Calculated properties

At the HSE06 level, Pb$_{4}$Mg$_{2}$S$_{3}$Se$_{3}$ [C2/m, No. 12] (cell parameters taken from Pb$_{4}$Cd$_{2}$S$_{3}$Se$_{3}$) shows a calculated band gap E$_{g}$ of 1.3 eV.

According to HSE06, Ba$_{3}$Mg$_{3}$SbAs$_{2}$H$_{3}$ [R3, No. 146] has a calculated band gap E$_{g}$ of 2.4 eV.

At the r2SCAN level, Sc$_{3}$InN$_{4}$ [Cmmm, No. 65] shows a calculated band gap E$_{g}$ of 1.2 eV.

According to r2SCAN-L, In$_{3}$AsS$_{2}$ [C2/m, No. 12] has a calculated band gap E$_{g}$ of 0.0 eV.

At the HISS level, Pb$_{4}$Ge$_{3}$Si$_{3}$ [Imm2, No. 44] shows a calculated band gap E$_{g}$ of 0.0 eV.

According to PBEsol, Sc$_{2}$ZnAl [Pmma, No. 51] has a calculated band gap E$_{g}$ of 0.0 eV.

At the r2SCAN50 level, Li$_{2}$ZnGeTe$_{4}$ [I$\bar{4}$2m, No. 121] shows a calculated band gap E$_{g}$ of 3.3 eV.

At the DD-r2SCANH level, wurtzite ZnTe [P63mc] shows a calculated band gap E$_{g}$ of 2.5 eV. When ZnTe (P63mc) is measured, the band gap is 2.3 eV (nanostructure, micro-photoluminescence of single nanowires at room temperature).

According to DD-PBE0, Zr$_{2}$Pt$_{2}$GaSb [I$\bar{4}$2d, No. 122] (+1.6% [110] uniaxial strain) has a calculated band gap E$_{g}$ of 1.2 eV.

At the HSE06 level, Sc3S2 [R-3m] (+2.4% uniaxial strain along [0001]) shows a calculated band gap E$_{g}$ of 0.0 eV.

According to r2SCAN+D4, LiSbO$_{2}$ [C2/c, No. 15] has a calculated band gap E$_{g}$ of 2.4 eV.

At the LDA (VWN) level, RbBrF$_{2}$ [R$\bar{3}$m, No. 166] shows a calculated band gap E$_{g}$ of 2.7 eV.

At the PBEsol+DMFT level, Ti$_{2}$O$_{3}$ [Immm, No. 71] shows a calculated band gap E$_{g}$ of 0.0 eV. In the lab, Ti2O3 (corundum, R-3c) shows a band gap of 0.2 eV (approximate, semiconducting phase below 390 K).

At the rVV10 level, SeOF$_{2}$ [P2$_{1}$/m, No. 11] shows a calculated band gap E$_{g}$ of 3.6 eV.

According to HISS, CO$_{2}$ [R$\bar{3}$c, No. 167] (external pressure of 3 GPa) has a calculated band gap E$_{g}$ of 9.8 eV.

According to r2SCAN0, brookite (TiO$_{2}$) (+6.75% shear, axes [100] and [001]) has a calculated band gap E$_{g}$ of 5.0 eV. When unstrained TiO2 (brookite, Pbca) is measured, the band gap is 3.2 eV (approximate).